formula & space group & theory & result & observed \\
\hline
rutile iron difluoride & - & r²SCAN+rVV10 & length of lattice vector a 4.627 angstrom; unit-cell parameter c 3.326 angstrom & a = 4.7 Å (tP6) \\
CsYZnSe3 & Cmcm & rVV10 & length of lattice vector a 4.195 angstrom; b 15.828 angstrom; unit-cell parameter c 11.026 angstrom & a = 4.141, b = 15.815, c = 10.928 Å (153 K, diffraction, on the paper's own axes) \\
B1 barium monosulfide & - & SCAN & B$_0$ 45 GPa & bulk modulus = 55.1 GPa (powder, isothermal, pressure derivative assumed 5.5, static compression) \\
Na$_2$IrO$_3$ (sodium iridate) & C2/m & LAK & length of lattice vector a 5.540 angstrom; b 9.373 angstrom; unit-cell parameter c 5.555 angstrom; unit-cell angle β 109.62 deg & a = 5.43, b = 9.4, c = 5.61 Å (single crystal, single-crystal XRD, on the paper's own axes) \\